When a gallium dopant on an indium site (Ga_In) (site 1 of 4) in a sheet of ordered InSe0.75S0.25 (25% Ga substitution) is calculated with hybrid DFT (HSE06), the ionization potential is 6.48 eV.

We ran HSEsol on a (001) film of ScSe2 (about 10 Å thick) and found that its ionization potential is 5.76 eV.

When the (010) surface of K2CdSbH [P21/m] (9.6 Å film) is calculated with DFT (r2SCAN), the ionization potential is 3.48 eV.

When the (001) surface of SbVO4 [P21/c] (7.7 Å film) is calculated with HISS (remark: not the ground state), the ionization potential is 6.58 eV.

We ran DFT (r2SCAN) on a (100) slab of ordered Cs0.5Li0.5I [Immm] (11.7 Å slab) and found that its ionization potential is 5.66 eV.

We ran BLYP on a (110) slab of ordered CdSe0.5Te0.5 [Pmn21] (8.0 Å slab) and found that its ionization potential is 4.82 eV.

When a (100) slab of CdZn4S2Se3 [Imm2] (5.9 Å slab) is calculated with hybrid DFT (HSE06), the ionization potential is 6.30 eV.

When a sheet of HgHI [P1] (1 layer) is calculated with HSEsol, the ionization potential is 6.62 eV.

When an aluminum dopant on a germanium site (Al_Ge) in a sheet of germanium(II) oxide (25% Al substitution) is calculated with DFT-LDA (remark: doubtful), the ionization potential is 4.03 eV.

When a (001) slab of LiCaSb [Pnma] (8.2 Å slab) is calculated with DFT (r2SCAN), the ionization potential is 3.00 eV.

When a (010) slab of InAlTe3 [Cc] (12.9 Å slab) is calculated with r2SCAN+D3(BJ)-ATM, the ionization potential is 5.20 eV.

When a sheet of WMoS2Se2 [Pmc21] (1L) is calculated with r2SCAN+rVV10, the ionization potential is 5.71 eV.

When a (100) slab of Cu2HfS2Se [C2/m] (9.2 Å slab) is calculated with DFT (r2SCAN), the ionization potential is 4.90 eV.

When a (10-11) slab of strontium titanium oxide [R-3] (13.3 Å slab) is calculated with hybrid DFT (HSE06), the ionization potential is 5.65 eV. Experimentally, SrTiO3 (cubic perovskite, Pm-3m) has an ionisation energy of 7.5 eV ((001) face, photoelectron spectroscopy).

We ran r2SCAN+rVV10 on a sheet of CoSeBr [C2/m] (1L) and found that its ionization potential is 5.90 eV.

We ran mBEEF on the (0001) surface of CdPbO3 [R-3] (10.0 Å film) and found that its ionization potential is 6.51 eV.

We ran DFT-LDA on a sheet of ordered In0.875Ga0.125Se [Cm] (2-layer) (remark: doubtful) and found that its ionization potential is 5.66 eV.

When a sheet of HPbOI [C2/m] (2-layer) is calculated with r2SCAN+rVV10, the ionization potential is 5.98 eV.

When the (010) surface of SrInClBr2 [P21/m] (14.1 Å film) is calculated with HSE12+SOC, the ionization potential is 6.26 eV.

We ran mBEEF on a (11-20) slab of Ga2Al2NP3 [R3m] (5.5 Å slab) and found that its ionization potential is 5.79 eV.

When a sheet of Pb2CdI6 [P-31m] (2 layers) is calculated with TASK, the ionization potential is 6.71 eV.

We ran DFT-LDA on a (001) slab of Ca2MgO3 [Immm] (19.5 Å slab) and found that its ionization potential is 3.77 eV.

We ran DFT (r2SCAN) on a (100) slab of MgAc2O4 [I4/mmm] (9.8 Å slab) and found that its ionization potential is 3.82 eV.

When a sheet of aluminum monoselenide is calculated with HSE06@PBE, the ionization potential is 5.70 eV.